Calculated properties

formula  symmetry  system  expt.  theory  remark  result
K2PtBr6  P4/mnc  -  K2PtBr6 (Fm-3m): volume = 30.80 Å³/atom (diffraction)  CHGNet 0.3.0+D3(BJ) (machine-learned potential)  -  volume per atom 29.0 Å³/atom
tetragonal TiFeN  P4/nmm  spins up-down-up-down  -  HSE  -  density of states N(E) averaged over approximately E$_F$ ± 0.4 eV 0.263 states/eV per atom; maximum spin magnetic moment on a single atom 2.066 μ_B
monoclinic C$_4$Se$_6$  P2$_1$/c  -  -  rVV10  -  volume per atom 22.3 Å³/atom
monoclinic Mg$_3$Al$_2$P$_4$  C2/c  -  -  r2SCAN+D3(BJ)  -  median optical excitation energy 4.930 eV
tetragonal Ti$_2$IrPtCu$_2$Al$_2$  P-4m2  -  -  optB88-vdW  -  volume per atom 14.4 Å³/atom
trüstedtite (trinickel tetraselenide)  -  +0.5% biaxial strain in the (001) plane  -  r²SCAN  -  density of states N(E) averaged over approximately E$_F$ ± 0.4 eV 0.607 states/eV per atom; strain energy per atom 0.441 meV/atom; mean biaxial stress (tension positive) 0.776 GPa
Sr2PbSb2  Cmc21  -  -  r²SCAN  -  Hill-averaged shear modulus G$_H$ 14.08 GPa; isotropic Young's modulus in the Voigt–Reuss–Hill (VRH) scheme 36.86 GPa; Voigt-Reuss-Hill Poisson ratio ν$_{VRH}$ 0.309; longitudinal wave speed c$_L$ in a polycrystal 2.962 km s⁻¹; isotropic aggregate V$_S$ 1.557 km s⁻¹
C4H12Cl2CoN20  P4nc  at 4 GPa  C4H12Cl2CoN20 (P4nc) at ambient pressure: a = 9.739, c = 8.414 Å (153 K, diffraction)  r²SCAN  -  cell length a 9.136 Å; c-axis lattice parameter 8.257 Å; density 2.265 g/cc; average distance from each atom to its closest neighbor 1.222 Å; shortest bond length from H to its first coordination sphere 1.009 Å; longest center-to-vertex distance in the H coordination polyhedron 1.020 Å
1T-titanium(IV) sulfide  -  -  -  GFN1-xTB (tight binding)  doubtful: it relaxed to a cell whose proportions differ from the given one's by over 8%  density of states N(E) averaged over approximately E$_F$ ± 0.2 eV 1.671 states/eV per atom; Fermi-surface average of v$_F$ 0.515 10⁵ m/s; Hill-averaged shear modulus G$_H$ 15.46 GPa; isotropic Young's modulus in the Voigt–Reuss–Hill (VRH) scheme 41.84 GPa; ΔE relative to C2/m 16.79 meV/atom; Voigt-Reuss-Hill Poisson ratio ν$_{VRH}$ 0.353
K2MnCl4Br2  I4/mmm  +2.4% uniaxial strain along [001]  -  N12  -  maximum spin magnetic moment on a single atom 2.763 μ_B; magnetocrystalline anisotropy per atom (positive favours an easy axis over an easy plane) -0.044 meV/atom; uniaxial magnetocrystalline anisotropy constant K$_u$ (positive for easy axis) -0.256 MJ/m³; local orbital moment on the most magnetic species -0.002 μ_B; strain energy per atom 0.406 meV/atom; σ (uniaxial, tension positive) 0.312 GPa
Hf11Mo  Immm  -  -  HSE12s  -  density of states N(E) averaged over approximately E$_F$ ± 0.4 eV 0.878 states/eV per atom
orthorhombic SrYMg$_4$Co$_2$  Amm2  -  -  r²SCAN  doubtful: a missing or small moment may come from starting with too little spin, or none  volume per atom 21.8 Å³/atom
tetragonal Mg$_4$FeSTe$_4$  I-4  -  -  r²SCAN  -  calculated band gap E$_g$ 0.00 eV
ZrCo2Al  P4/mmm  P4/mmm order with 33% unlike pairs  -  r²SCAN  -  volume per atom 13.7 Å³/atom
rhombohedral Ta$_5$C$_3$P$_2$  R-3m  -3% uniaxial strain along [0001]  -  GGA-PBEsol  -  density of states N(E) averaged over approximately E$_F$ ± 0.2 eV 0.313 states/eV per atom; strain energy per atom 11.81 meV/atom; σ (uniaxial, tension positive) -9.803 GPa
Rb2AgBiF6  Fm-3m  -  -  GGA-PBEsol  -  formation energy from the elements -2.22 eV/atom